Calculated properties

* dinickel germanide (Ni₂Ge) (P6₃/mmc), +1% biaxial strain in the (11-20) plane, other dimensions held: LDA calculated band gap Eg 0.00 eV
* BaSrPdAg (Amm2): r2SCAN cell volume per atom 31.3 Å³/atom
* AgSbSn (I4mm): LDA (remark: doubtful) ⟨vF⟩ 8.817 10⁵ m/s
* YLuV₂O₈ (I-4): AM05 cell volume per atom 11.5 Å³/atom
* Zn₂Ga₃ScO₈ (R-3m): SevenNet-0 (machine-learned potential) elastic modulus C44 53.69 GPa, ν (Hill average) 0.326, isotropic aggregate VP 6.606 km s⁻¹, isotropic aggregate VS 3.358 km s⁻¹, elastic Debye temperature θD 501.0 K
* Pb₂CdSnTe₄ (P4mm), -2.4% biaxial strain in the (110) plane, other dimensions held: PET-OMAD-S (machine-learned potential) strain energy per atom 15.00 meV atom⁻¹, direction-averaged in-plane stress σip (positive for tension) -3.445 GPa
* AuAlS2 (I-42d): LDA me* 0.16 m0
* InCuSb₂ (Cmmm): PET-OMAD-S (machine-learned potential) E_form 0.08 eV per atom
* AgGa₅S₄Se₄ (P-42m): BLYP E_form -0.62 eV per atom
* Ba₂Mg₃Al (R-3m): LDA average DOS within approximately ±0.2 eV of the Fermi level 0.820 states/eV per atom
* Fe₃CoB₂ (Fmm2): MACE-MPA-0 (machine-learned potential) cell volume per atom 8.9 Å³/atom
* Ca₂RuRhGe₂ (P-4m2): PBEsol average DOS within approximately ±0.2 eV of the Fermi level 0.510 states/eV per atom, Hill shear modulus 46.29 GPa, polycrystalline Young's modulus (Hill) 115.4 GPa, elastic modulus C11 168.6 GPa, elastic modulus C12 53.92 GPa, elastic modulus C13 44.16 GPa
* ZrCu₂Ge₂ (I4/mmm): r2SCAN average DOS within approximately ±0.2 eV of the Fermi level 0.320 states/eV per atom
* silver aluminium sulfide (AgAlS₂) (P6₃/mmc): HSE06 calculated minimum direct band gap 2.890 eV [experiment: AgAlS2 (I-42d): band gap 3.13 eV (single crystal, room-temperature gap)]
* PtCo2Si2 (P4/mbm): r2SCAN average DOS within approximately ±0.2 eV of the Fermi level 0.555 states/eV per atom
* MgZn4S4Te (P1): PBEsol me* 0.16 m0
* Lu6AlGaN2 (Fm-3m): PET-OMat-S (machine-learned potential) E_form -1.00 eV per atom
* MgCdPd₃Si (R3m), +1.6% uniaxial strain along [1-100]: MACE-MPA-0 (machine-learned potential) strain energy per atom 1.672 meV atom⁻¹, uniaxial stress (tension positive) 2.016 GPa
* TaSTe (F-43m): HSE12 calculated band gap Eg 0.00 eV
* BaGa₆ (P4/mmm): r2SCAN E_form -0.29 eV per atom
* La₂ZnGa (P4/mmm): WC E_form -0.38 eV per atom
* cubic YOH (F-43m): SG4 maximum zone-centre phonon frequency ω_max of the modelled cell 1078 cm-1
* BaPb₃S₄ (Cmmm): PET-MAD-S 1.6 (machine-learned potential) Hill shear modulus 26.91 GPa, polycrystalline Young's modulus (Hill) 68.85 GPa, ν (Hill average) 0.279, isotropic aggregate VP 3.678 km s⁻¹, isotropic aggregate VS 2.035 km s⁻¹, elastic Debye temperature θD 221.4 K
* KAlSeS (C2): r2SCAN one-third of the trace of the high-frequency dielectric tensor 3.151, zero-frequency electronic refractive index (directional average) 1.775